| Formula | Symmetry | System | Theory | Remark | Result | experiment |
|---|---|---|---|---|---|---|
| cubic VPbO3 | Pm-3m | - | HSE | - | density of states N(E) averaged over approximately E_F ± 0.2 eV 0.219 states/eV per atom; spin polarization near E_F 100 %; largest local spin magnetic moment μ_spin 0.979 Bohr magnetons | - |
| SnGeTe3 | P-31m | - | rVV10 | - | density of states N(E) averaged over approximately E_F ± 0.2 eV 0.431 states/eV per atom | - |
| epsilon-TiO | - | (0001)-plane biaxial strain: +1.5% | DFT-LDA | doubtful: the average over energy may be far from the value at the Fermi level itself, and can even change the other way | density of states N(E) averaged over approximately E_F ± 0.2 eV 0.164 states/eV per atom | - |
| Ni5Nb | F-43m | under an applied pressure of 6 GPa | HSE | - | density of states N(E) averaged over approximately E_F ± 0.2 eV 0.390 states/eV per atom | - |
| AlCuAg2Se4 | I-4 | uniaxially strained by +2.4% along [001] | r²SCAN | - | density of states N(E) averaged over approximately E_F ± 0.2 eV 0.757 states/eV per atom; strain energy 0.778 meV per atom; tension-positive uniaxial stress 0.535 GPa | - |
| bcc Ag | - | +3.6% uniaxial deformation along [001], cell otherwise fixed | SCC-DFTB (tight binding) | - | density of states N(E) averaged over approximately E_F ± 0.2 eV 0.355 states/eV per atom; mean Fermi speed 11.42 10⁵ m/s; strain energy 6.415 meV per atom; tension-positive uniaxial stress 3.302 GPa | - |
| CuEuAs | I4_1md | - | r²SCAN | - | density of states N(E) averaged over approximately E_F ± 0.2 eV 1.524 states/eV per atom; spin polarization near E_F 99.73 %; largest local spin magnetic moment μ_spin 6.482 Bohr magnetons | CuEuAs (hexagonal BeZrSi-type, P63/mmc): ordered moment 6.95 μB (for Eu, 1.5 K, powder neutron diffraction) |
| LaMgBi2 | I4/mmm | - | rev-vdW-DF2+U | doubtful | density of states N(E) averaged over approximately E_F ± 0.2 eV 0.537 states/eV per atom | - |
| layered perovskite MoSr2O4 | I4/mmm | +3.6% [110]/[001] shear strain | DFT-LDA | - | density of states N(E) averaged over approximately E_F ± 0.2 eV 0.366 states/eV per atom | - |
| Ni5Li2Sn | I4/mmm | - | optB88-vdW | - | density of states N(E) averaged over approximately E_F ± 0.2 eV 0.520 states/eV per atom | - |
| W2MoGe2Si4 | Fmm2 | +4.5% shear strain between [001] and [100] | DFT-LDA | - | density of states N(E) averaged over approximately E_F ± 0.2 eV 0.159 states/eV per atom | - |
| NbMoAl6 | P4/mmm | -3% uniaxial strain along [001] | r²SCAN+SOC | - | density of states N(E) averaged over approximately E_F ± 0.2 eV 0.443 states/eV per atom; strain energy 10.68 meV per atom; tension-positive uniaxial stress -7.627 GPa | - |
| PdNiPt5Si2 | I-4m2 | (001)-plane biaxial strain: -0.5% | GGA-PBEsol | - | density of states N(E) averaged over approximately E_F ± 0.2 eV 0.661 states/eV per atom; strain energy 0.439 meV per atom; ⟨σ_∥⟩ (tension positive) -1.075 GPa | - |
| Al2Ta | P6_422 | - | rev-vdW-DF2 | - | density of states N(E) averaged over approximately E_F ± 0.2 eV 0.685 states/eV per atom | - |
| MnBiO3 | Pm-3m | - | TASK | - | density of states N(E) averaged over approximately E_F ± 0.2 eV 0.108 states/eV per atom; spin polarization near E_F 83.62 %; largest local spin magnetic moment μ_spin 3.810 Bohr magnetons | MnBiO3 (monoclinic perovskite, C2): ordered moment 3.2 μB (for Mn, 20 K, neutron powder diffraction) |
| CoNi3GeSi3 | R3 | -3% biaxial strain in the (0001) plane | HSE | - | density of states N(E) averaged over approximately E_F ± 0.2 eV 0.202 states/eV per atom; strain energy 21.54 meV per atom; ⟨σ_∥⟩ (tension positive) -10.62 GPa | - |